| formula | symmetry | case | theory | remark | theoretical E_gap [eV] | measured |
|---|---|---|---|---|---|---|
| HfPr₂N₂S₂ | #139 | - | DFT (r2SCAN) | doubtful: so small a gap may close between the k-points | 0.03 | - |
| Zn₃GeO₄ | #1 | - | hybrid DFT (HSE06) | - | 3.06 | - |
| ramsdellite-type titanium dioxide | - | uniaxial strain ∥ [001]: -2.4% | SCAN0 | - | 5.21 | unstrained TiO2 (anatase, I41/amd): band gap = 3.14 eV (powder, single-beam photoacoustic spectroscopy) |
| Mg₃Sr₂BaO₆ | #5 | strained +3% in shear between [100] and [010] | hybrid DFT (HSE06) | - | 4.62 | - |
| Ag7In | Pmmm | on the lattice of Ag7Al | HSE12s | - | 0.00 | - |
| Hg7Se6Te | R3m | - | DFT-PBEsol | - | 0.00 | - |
| PdBaAs | #187 | - | hybrid DFT (HSE06) | - | 0.00 | - |
| K3AlF6 | R-3 | - | hybrid DFT (HSE06) | - | 8.74 | - |